{"formula": "La2MnGeO6", "sg": "Pn-3", "xc": "a learned potential, harmonic, on a structure that the potential relaxed and DFT didn't", "lowest optical phonon at Γ (negative if imaginary) by a learned potential [cm⁻¹]": -138, "highest phonon at Γ without the LO shift by a learned potential [cm⁻¹]": 753, "lowest phonon among the waves that double the cell (negative if imaginary) by a learned potential [cm⁻¹]": -100, "most imaginary phonon (negative, or 0 if there is none) by a learned potential [cm⁻¹]": -138, "top of the phonon spectrum by a learned potential [cm⁻¹]": 753}
{"formula": "TlBa2TeO6", "sg": "R-3", "xc": "PET-MAD, harmonic (on a structure that the potential relaxed and DFT didn't)", "lowest optical phonon at Γ (negative if imaginary) by a learned potential [cm⁻¹]": 43, "highest phonon at Γ without the LO shift by a learned potential [cm⁻¹]": 610, "lowest phonon among the waves that double the cell (negative if imaginary) by a learned potential [cm⁻¹]": -87, "most imaginary phonon (negative, or 0 if there is none) by a learned potential [cm⁻¹]": -87, "top of the phonon spectrum by a learned potential [cm⁻¹]": 622}
{"formula": "HS2O3Cl3", "sg": "P1", "xc": "PET-MAD, harmonic (on a structure that the potential relaxed and DFT didn't)", "lowest optical phonon at Γ (negative if imaginary) by a learned potential [cm⁻¹]": 39, "highest phonon at Γ without the LO shift by a learned potential [cm⁻¹]": 2525, "lowest phonon among the waves that double the cell (negative if imaginary) by a learned potential [cm⁻¹]": -19, "most imaginary phonon (negative, or 0 if there is none) by a learned potential [cm⁻¹]": -19, "top of the phonon spectrum by a learned potential [cm⁻¹]": 2526}
{"formula": "CaAl2S4", "sg": "I-4", "xc": "PET-MAD, harmonic (on a structure that the potential relaxed and DFT didn't)", "lowest optical phonon at Γ (negative if imaginary) by a learned potential [cm⁻¹]": 99, "highest phonon at Γ without the LO shift by a learned potential [cm⁻¹]": 469, "lowest phonon among the waves that double the cell (negative if imaginary) by a learned potential [cm⁻¹]": -43, "most imaginary phonon (negative, or 0 if there is none) by a learned potential [cm⁻¹]": -49, "top of the phonon spectrum by a learned potential [cm⁻¹]": 529}
{"formula": "LaAgOSe", "sg": "P4/nmm", "case": "element: Ag", "xc": "a learned potential, harmonic, on a structure that the potential relaxed and DFT didn't", "lowest optical phonon at Γ (negative if imaginary) by a learned potential [cm⁻¹]": 49, "highest phonon at Γ without the LO shift by a learned potential [cm⁻¹]": 451, "lowest phonon among the waves that double the cell (negative if imaginary) by a learned potential [cm⁻¹]": 35, "most imaginary phonon (negative, or 0 if there is none) by a learned potential [cm⁻¹]": 0, "top of the phonon spectrum by a learned potential [cm⁻¹]": 540, "mean phonon frequency by a learned potential [cm⁻¹]": 185}
{"formula": "calcium pentafluoroaluminate", "sg": "Pnma", "xc": "a learned potential, harmonic, on a structure that the potential relaxed and DFT didn't", "lowest optical phonon at Γ (negative if imaginary) by a learned potential [cm⁻¹]": 45, "highest phonon at Γ without the LO shift by a learned potential [cm⁻¹]": 722, "lowest phonon among the waves that double the cell (negative if imaginary) by a learned potential [cm⁻¹]": 41, "most imaginary phonon (negative, or 0 if there is none) by a learned potential [cm⁻¹]": 0, "top of the phonon spectrum by a learned potential [cm⁻¹]": 813, "mean phonon frequency by a learned potential [cm⁻¹]": 331}
{"formula": "La3Ag3As4", "sg": "R-3m", "xc": "PET-MAD, harmonic, on a structure that the potential relaxed and DFT didn't", "lowest optical phonon at Γ (negative if imaginary) by a learned potential [cm⁻¹]": 47, "highest phonon at Γ without the LO shift by a learned potential [cm⁻¹]": 171, "lowest phonon among the waves that double the cell (negative if imaginary) by a learned potential [cm⁻¹]": 16, "most imaginary phonon (negative, or 0 if there is none) by a learned potential [cm⁻¹]": 0, "top of the phonon spectrum by a learned potential [cm⁻¹]": 188, "mean phonon frequency by a learned potential [cm⁻¹]": 109}
{"formula": "K2BaSrAs2", "sg": "P-6m2", "xc": "a learned potential, harmonic, on a structure that the potential relaxed and DFT didn't", "lowest optical phonon at Γ (negative if imaginary) by a learned potential [cm⁻¹]": 68, "highest phonon at Γ without the LO shift by a learned potential [cm⁻¹]": 152, "lowest phonon among the waves that double the cell (negative if imaginary) by a learned potential [cm⁻¹]": 22, "most imaginary phonon (negative, or 0 if there is none) by a learned potential [cm⁻¹]": 0, "top of the phonon spectrum by a learned potential [cm⁻¹]": 176, "mean phonon frequency by a learned potential [cm⁻¹]": 104}
{"formula": "Ca2CdS3", "sg": "P-3m1", "xc": "PET-MAD, harmonic (on a structure that the potential relaxed and DFT didn't)", "lowest optical phonon at Γ (negative if imaginary) by a learned potential [cm⁻¹]": 86, "highest phonon at Γ without the LO shift by a learned potential [cm⁻¹]": 330, "lowest phonon among the waves that double the cell (negative if imaginary) by a learned potential [cm⁻¹]": 50, "most imaginary phonon (negative, or 0 if there is none) by a learned potential [cm⁻¹]": 0, "top of the phonon spectrum by a learned potential [cm⁻¹]": 367, "mean phonon frequency by a learned potential [cm⁻¹]": 183}
{"formula": "bismuth(I) iodide", "sg": "P21/m", "xc": "PET-MAD, harmonic (on a structure that the potential relaxed and DFT didn't)", "lowest optical phonon at Γ (negative if imaginary) by a learned potential [cm⁻¹]": 9, "highest phonon at Γ without the LO shift by a learned potential [cm⁻¹]": 133, "lowest phonon among the waves that double the cell (negative if imaginary) by a learned potential [cm⁻¹]": 6, "most imaginary phonon (negative, or 0 if there is none) by a learned potential [cm⁻¹]": 0, "top of the phonon spectrum by a learned potential [cm⁻¹]": 136, "mean phonon frequency by a learned potential [cm⁻¹]": 69, "lab value": "BiI (C2/m): highest zone-centre phonon 115 cm⁻¹ (polarised Raman at room temperature)"}
{"formula": "Mg3ZnSe4", "sg": "I-42m", "xc": "a learned potential, harmonic, on a structure that the potential relaxed and DFT didn't", "lowest optical phonon at Γ (negative if imaginary) by a learned potential [cm⁻¹]": 80, "highest phonon at Γ without the LO shift by a learned potential [cm⁻¹]": 316, "lowest phonon among the waves that double the cell (negative if imaginary) by a learned potential [cm⁻¹]": 53, "most imaginary phonon (negative, or 0 if there is none) by a learned potential [cm⁻¹]": 0, "top of the phonon spectrum by a learned potential [cm⁻¹]": 350, "mean phonon frequency by a learned potential [cm⁻¹]": 186}
{"formula": "sodium zinc orthophosphate", "sg": "Cmcm", "xc": "a learned potential, harmonic, on a structure that the potential relaxed and DFT didn't", "lowest optical phonon at Γ (negative if imaginary) by a learned potential [cm⁻¹]": 76, "highest phonon at Γ without the LO shift by a learned potential [cm⁻¹]": 1087, "lowest phonon among the waves that double the cell (negative if imaginary) by a learned potential [cm⁻¹]": 37, "most imaginary phonon (negative, or 0 if there is none) by a learned potential [cm⁻¹]": 0, "top of the phonon spectrum by a learned potential [cm⁻¹]": 1166, "mean phonon frequency by a learned potential [cm⁻¹]": 448}
{"formula": "NaFePdF6", "sg": "P312", "xc": "PET-OMat, harmonic (on a structure that the potential relaxed and DFT didn't)", "lowest optical phonon at Γ (negative if imaginary) by a learned potential [cm⁻¹]": 94, "highest phonon at Γ without the LO shift by a learned potential [cm⁻¹]": 465, "lowest phonon among the waves that double the cell (negative if imaginary) by a learned potential [cm⁻¹]": -6, "top of the phonon spectrum by a learned potential [cm⁻¹]": 492}
{"formula": "Mn7O8", "sg": "Fm-3m", "xc": "a learned potential, harmonic, on a structure that the potential relaxed and DFT didn't", "lowest optical phonon at Γ (negative if imaginary) by a learned potential [cm⁻¹]": 106, "highest phonon at Γ without the LO shift by a learned potential [cm⁻¹]": 612, "lowest phonon among the waves that double the cell (negative if imaginary) by a learned potential [cm⁻¹]": 91, "most imaginary phonon (negative, or 0 if there is none) by a learned potential [cm⁻¹]": 0, "top of the phonon spectrum by a learned potential [cm⁻¹]": 618, "mean phonon frequency by a learned potential [cm⁻¹]": 318}
{"formula": "Eu2Cr5O10", "sg": "P-1", "xc": "PET-OMat, harmonic, on a structure that the potential relaxed and DFT didn't", "lowest optical phonon at Γ (negative if imaginary) by a learned potential [cm⁻¹]": 80, "highest phonon at Γ without the LO shift by a learned potential [cm⁻¹]": 576, "lowest phonon among the waves that double the cell (negative if imaginary) by a learned potential [cm⁻¹]": 40, "most imaginary phonon (negative, or 0 if there is none) by a learned potential [cm⁻¹]": 0, "top of the phonon spectrum by a learned potential [cm⁻¹]": 604, "mean phonon frequency by a learned potential [cm⁻¹]": 358}
{"formula": "Ag3SO4", "sg": "Fm-3m", "xc": "PET-MAD, harmonic (on a structure that the potential relaxed and DFT didn't)", "lowest optical phonon at Γ (negative if imaginary) by a learned potential [cm⁻¹]": 52, "highest phonon at Γ without the LO shift by a learned potential [cm⁻¹]": 1039, "lowest phonon among the waves that double the cell (negative if imaginary) by a learned potential [cm⁻¹]": 38, "most imaginary phonon (negative, or 0 if there is none) by a learned potential [cm⁻¹]": 0, "top of the phonon spectrum by a learned potential [cm⁻¹]": 1087, "mean phonon frequency by a learned potential [cm⁻¹]": 351}
{"formula": "NaVH4", "sg": "P4/mmm", "xc": "PET-OMat, harmonic (on a structure that the potential relaxed and DFT didn't)", "lowest optical phonon at Γ (negative if imaginary) by a learned potential [cm⁻¹]": 168, "highest phonon at Γ without the LO shift by a learned potential [cm⁻¹]": 1325, "lowest phonon among the waves that double the cell (negative if imaginary) by a learned potential [cm⁻¹]": 90, "most imaginary phonon (negative, or 0 if there is none) by a learned potential [cm⁻¹]": 0, "top of the phonon spectrum by a learned potential [cm⁻¹]": 1333, "mean phonon frequency by a learned potential [cm⁻¹]": 736}
{"formula": "CeYSc2O6", "sg": "Pmn21", "xc": "PET-OMat, harmonic (on a structure that the potential relaxed and DFT didn't)", "lowest optical phonon at Γ (negative if imaginary) by a learned potential [cm⁻¹]": 85, "highest phonon at Γ without the LO shift by a learned potential [cm⁻¹]": 618, "lowest phonon among the waves that double the cell (negative if imaginary) by a learned potential [cm⁻¹]": 53, "most imaginary phonon (negative, or 0 if there is none) by a learned potential [cm⁻¹]": 0, "top of the phonon spectrum by a learned potential [cm⁻¹]": 624, "mean phonon frequency by a learned potential [cm⁻¹]": 303}
{"formula": "RbAlSiS4", "sg": "I-4", "case": "element: Rb", "xc": "a learned potential, harmonic, on a structure that the potential relaxed and DFT didn't", "lowest optical phonon at Γ (negative if imaginary) by a learned potential [cm⁻¹]": -33, "highest phonon at Γ without the LO shift by a learned potential [cm⁻¹]": 589, "lowest phonon among the waves that double the cell (negative if imaginary) by a learned potential [cm⁻¹]": -29, "most imaginary phonon (negative, or 0 if there is none) by a learned potential [cm⁻¹]": -33, "top of the phonon spectrum by a learned potential [cm⁻¹]": 601}
{"formula": "Ti2Ta3Si3", "sg": "P63/mcm", "xc": "PET-OMat, harmonic, on a structure that the potential relaxed and DFT didn't", "lowest optical phonon at Γ (negative if imaginary) by a learned potential [cm⁻¹]": 58, "highest phonon at Γ without the LO shift by a learned potential [cm⁻¹]": 457, "lowest phonon among the waves that double the cell (negative if imaginary) by a learned potential [cm⁻¹]": 45, "most imaginary phonon (negative, or 0 if there is none) by a learned potential [cm⁻¹]": 0, "top of the phonon spectrum by a learned potential [cm⁻¹]": 457, "mean phonon frequency by a learned potential [cm⁻¹]": 241}
{"formula": "Mg2Mo3F15", "sg": "P2/m", "xc": "PET-OMat, harmonic (on a structure that the potential relaxed and DFT didn't)", "lowest optical phonon at Γ (negative if imaginary) by a learned potential [cm⁻¹]": 48, "highest phonon at Γ without the LO shift by a learned potential [cm⁻¹]": 621, "lowest phonon among the waves that double the cell (negative if imaginary) by a learned potential [cm⁻¹]": -92, "most imaginary phonon (negative, or 0 if there is none) by a learned potential [cm⁻¹]": -92, "top of the phonon spectrum by a learned potential [cm⁻¹]": 700}
{"formula": "K2LiSb", "sg": "Cmcm", "xc": "PET-MAD, harmonic (on a structure that the potential relaxed and DFT didn't)", "lowest optical phonon at Γ (negative if imaginary) by a learned potential [cm⁻¹]": 57, "highest phonon at Γ without the LO shift by a learned potential [cm⁻¹]": 457, "lowest phonon among the waves that double the cell (negative if imaginary) by a learned potential [cm⁻¹]": 24, "most imaginary phonon (negative, or 0 if there is none) by a learned potential [cm⁻¹]": 0, "top of the phonon spectrum by a learned potential [cm⁻¹]": 462, "mean phonon frequency by a learned potential [cm⁻¹]": 133}
{"formula": "Ag2BaC4N4", "sg": "I4/mmm", "xc": "a learned potential, harmonic, on a structure that the potential relaxed and DFT didn't", "lowest optical phonon at Γ (negative if imaginary) by a learned potential [cm⁻¹]": 44, "highest phonon at Γ without the LO shift by a learned potential [cm⁻¹]": 2203, "lowest phonon among the waves that double the cell (negative if imaginary) by a learned potential [cm⁻¹]": -36, "most imaginary phonon (negative, or 0 if there is none) by a learned potential [cm⁻¹]": -36, "top of the phonon spectrum by a learned potential [cm⁻¹]": 2204}
{"formula": "(CNCl)(CCl4)", "sg": "P3m1", "xc": "PET-MAD, harmonic (on a structure that the potential relaxed and DFT didn't)", "lowest optical phonon at Γ (negative if imaginary) by a learned potential [cm⁻¹]": 25, "highest phonon at Γ without the LO shift by a learned potential [cm⁻¹]": 2194, "lowest phonon among the waves that double the cell (negative if imaginary) by a learned potential [cm⁻¹]": 11, "most imaginary phonon (negative, or 0 if there is none) by a learned potential [cm⁻¹]": 0, "top of the phonon spectrum by a learned potential [cm⁻¹]": 2196, "mean phonon frequency by a learned potential [cm⁻¹]": 347}
{"formula": "NHS2F6", "sg": "Imm2", "xc": "PET-MAD, harmonic (on a structure that the potential relaxed and DFT didn't)", "lowest optical phonon at Γ (negative if imaginary) by a learned potential [cm⁻¹]": -164, "highest phonon at Γ without the LO shift by a learned potential [cm⁻¹]": 1312, "lowest phonon among the waves that double the cell (negative if imaginary) by a learned potential [cm⁻¹]": -167, "most imaginary phonon (negative, or 0 if there is none) by a learned potential [cm⁻¹]": -167, "top of the phonon spectrum by a learned potential [cm⁻¹]": 1639}
{"formula": "Li2ZnSiS4", "sg": "Pc", "xc": "PET-MAD, harmonic (on a structure that the potential relaxed and DFT didn't)", "lowest optical phonon at Γ (negative if imaginary) by a learned potential [cm⁻¹]": 74, "highest phonon at Γ without the LO shift by a learned potential [cm⁻¹]": 526, "lowest phonon among the waves that double the cell (negative if imaginary) by a learned potential [cm⁻¹]": 60, "most imaginary phonon (negative, or 0 if there is none) by a learned potential [cm⁻¹]": 0, "top of the phonon spectrum by a learned potential [cm⁻¹]": 548, "mean phonon frequency by a learned potential [cm⁻¹]": 274}
{"formula": "NbNBr", "sg": "R-3m", "xc": "PET-MAD, harmonic (on a structure that the potential relaxed and DFT didn't)", "lowest optical phonon at Γ (negative if imaginary) by a learned potential [cm⁻¹]": 56, "highest phonon at Γ without the LO shift by a learned potential [cm⁻¹]": 569, "lowest phonon among the waves that double the cell (negative if imaginary) by a learned potential [cm⁻¹]": 12, "most imaginary phonon (negative, or 0 if there is none) by a learned potential [cm⁻¹]": 0, "top of the phonon spectrum by a learned potential [cm⁻¹]": 578, "mean phonon frequency by a learned potential [cm⁻¹]": 250}
{"formula": "Cs2Li3I5", "sg": "C2/m", "case": "element: Li", "xc": "PET-MAD, harmonic (on a structure that the potential relaxed and DFT didn't)", "lowest optical phonon at Γ (negative if imaginary) by a learned potential [cm⁻¹]": 28, "highest phonon at Γ without the LO shift by a learned potential [cm⁻¹]": 304, "lowest phonon among the waves that double the cell (negative if imaginary) by a learned potential [cm⁻¹]": 16, "most imaginary phonon (negative, or 0 if there is none) by a learned potential [cm⁻¹]": 0, "top of the phonon spectrum by a learned potential [cm⁻¹]": 323, "mean phonon frequency by a learned potential [cm⁻¹]": 106}
{"formula": "Rb6V11O28", "sg": "P1", "xc": "a learned potential, harmonic, on a structure that the potential relaxed and DFT didn't", "lowest optical phonon at Γ (negative if imaginary) by a learned potential [cm⁻¹]": 47, "highest phonon at Γ without the LO shift by a learned potential [cm⁻¹]": 1013, "lowest phonon among the waves that double the cell (negative if imaginary) by a learned potential [cm⁻¹]": 30, "most imaginary phonon (negative, or 0 if there is none) by a learned potential [cm⁻¹]": 0, "top of the phonon spectrum by a learned potential [cm⁻¹]": 1020, "mean phonon frequency by a learned potential [cm⁻¹]": 365}
{"formula": "Cs2Se", "sg": "P4/nmm", "xc": "a learned potential, harmonic, on a structure that the potential relaxed and DFT didn't", "lowest optical phonon at Γ (negative if imaginary) by a learned potential [cm⁻¹]": 30, "highest phonon at Γ without the LO shift by a learned potential [cm⁻¹]": 124, "lowest phonon among the waves that double the cell (negative if imaginary) by a learned potential [cm⁻¹]": 15, "most imaginary phonon (negative, or 0 if there is none) by a learned potential [cm⁻¹]": 0, "top of the phonon spectrum by a learned potential [cm⁻¹]": 147, "mean phonon frequency by a learned potential [cm⁻¹]": 66}
{"formula": "barium cobalt orthosilicate", "sg": "P1", "xc": "PET-OMat, harmonic, on a structure that the potential relaxed and DFT didn't", "lowest optical phonon at Γ (negative if imaginary) by a learned potential [cm⁻¹]": 21, "highest phonon at Γ without the LO shift by a learned potential [cm⁻¹]": 940, "lowest phonon among the waves that double the cell (negative if imaginary) by a learned potential [cm⁻¹]": -41, "most imaginary phonon (negative, or 0 if there is none) by a learned potential [cm⁻¹]": -41, "top of the phonon spectrum by a learned potential [cm⁻¹]": 943}
{"formula": "Mn2BeB2", "sg": "P4/mbm", "xc": "a learned potential, harmonic, on a structure that the potential relaxed and DFT didn't", "lowest optical phonon at Γ (negative if imaginary) by a learned potential [cm⁻¹]": 218, "highest phonon at Γ without the LO shift by a learned potential [cm⁻¹]": 902, "lowest phonon among the waves that double the cell (negative if imaginary) by a learned potential [cm⁻¹]": 180, "most imaginary phonon (negative, or 0 if there is none) by a learned potential [cm⁻¹]": 0, "top of the phonon spectrum by a learned potential [cm⁻¹]": 902, "mean phonon frequency by a learned potential [cm⁻¹]": 476}